LDA run on ZrSnTe4 (zirconium tin telluride), two-dimensional structure, uniaxial strain εxx = +0.8%, x ∥ shortest lattice vector finished: lattice constant a = 3.912 Å, lattice constant b = 7.072 Å, mean distance to the nearest neighbour = 2.877 Å, height between the outermost atoms = 3.542 Å, shortest distance from Zr to its first shell of neighbours = 2.866 Å, longest distance from Zr to its first shell of neighbours = 2.870 Å
PBEsol run on Sc6GaN7 (scandium gallium nitride) in Immm, No. 71, (001) plane strained biaxially by -1% finished: lattice constant a = 3.111 Å, lattice constant b = 4.422 Å, lattice constant c = 22.00 Å, density = 4.802 g/cm³, mean distance to the nearest neighbour = 2.195 Å, shortest distance from Ga to its first shell of neighbours = 2.167 Å
PBEsol run on ordered PbS0.5Se0.5 in R-3m, No. 166, at p = 0.5 GPa finished: change in volume = -0.839 %
revPBE run on δ-WN finished: density of states within about 0.2 eV of the Fermi level = 0.509 states/eV per atom, mean Fermi velocity = 7.128 10⁵ m/s
PBE run on TiIrO4 in Cmmm, +3.6% shear strain between [010] and [100] finished: density of states within about 0.2 eV of the Fermi level = 0.395 states/eV per atom, energy relative to the unstrained cell = 1.595 meV/atom, shear stress = 1.296 GPa
PBEsol run on Ta-Mn-Al compound Ta3Mn3Al2 in R3m, No. 160 (remark: doubtful) finished: magnetic moment = 0.1 μB/atom
rev-vdW-DF2 run on In2AlB3As6 in P-6, No. 174 finished: density = 4.443 g/cm³, mean distance to the nearest neighbour = 2.109 Å, lattice constant a = 6.651 Å, lattice constant c = 7.204 Å, mean distance from the As site to its first shell of neighbours = 2.010 Å
MACE-MPA-0 (machine-learned potential) run on Al6C3As2 in R-3m, No. 166 finished: bulk modulus = 109 GPa
PET-OMat-S (machine-learned potential) run on TaVAsP in Imm2 finished: formation energy = -0.6 eV/atom
MACE-MPA-0 (machine-learned potential) run on α-Ta5Si3 in I4/mcm, started as Fmmm finished: formation energy = -0.6 eV/atom [measured: formation enthalpy -335 kJ/mol (298 K)]
rigid-ion Morse (force field) run on ZrO2 in P42/nmc, +1.2% uniaxial strain along [110] (remark: doubtful) finished: energy relative to the unstrained cell = 3.094 meV/atom, uniaxial stress, positive in tension = 7.476 GPa
WC run on Ti-Co-Al compound Ti2CoAl3 in P4mm, No. 99 finished: volume = 15 Å³/atom
PBE run on TaNb2C3 (tantalum niobium carbide) in C2/c, No. 15 finished: formation energy = -0.6 eV/atom
GW (G₀W₀@PBE) run on PbSnCl4 (lead tin chloride) in C2/m, No. 12 finished: calculated smallest direct gap = 4.214 eV
HSE06@PBE run on GaNbO2Se2, two-dimensional structure (remark: doubtful) finished: ionization potential = 6.0 eV
RPBE run on ZrTi7N4 in Amm2, -3% uniaxial strain along [001] finished: density of states within about 0.4 eV of the Fermi level = 0.542 states/eV per atom, energy relative to the unstrained cell = 13.01 meV/atom, uniaxial stress, positive in tension = -10.84 GPa
rev-vdW-DF2 run on AlB3N2P2 in P3m1, No. 156 finished: electron effective mass = 0.34 m_e
MACE-MPA-0 (machine-learned potential) run on L10 FePd finished: shear modulus (Hill average) = 73.50 GPa, Young's modulus (Hill average) = 192.4 GPa, energy relative to the P63/mmc structure = -70.46 meV/atom
PBEsol run on ordered Hf0.5Zr0.5O2 in Pmmn, No. 59, +0.8% [100] uniaxial strain finished: longest distance from Zr to its first shell of neighbours = 2.080 Å, mean transverse strain = -0.265 %
LDA+U run on CdCl2-type CoCl2 in R-3m, No. 166 finished: calculated band gap = 2.4 eV [measured: optical gap 3.35 eV (single crystal, charge-transfer absorption edge)]
GFN1-xTB (tight binding) run on NbMoS4 (niobium molybdenum sulfide), two-dimensional structure finished: density of states within about 0.2 eV of the Fermi level = 0.811 states/eV per atom
PBE run on Zn5HgSe2Te4 in P3m1 finished: calculated band gap = 0.0 eV
LDA run on GaB2N2As in P3m1 finished: formation energy = -0.4 eV/atom
LDA run on ordered ZnS0.5Te0.5 in P3m1, No. 156, (11-20) plane strained biaxially by -0.75% finished: calculated band gap = 0.1 eV [measured: unstrained ZnS0.5Te0.5 (alloy): band gap 2.36 eV]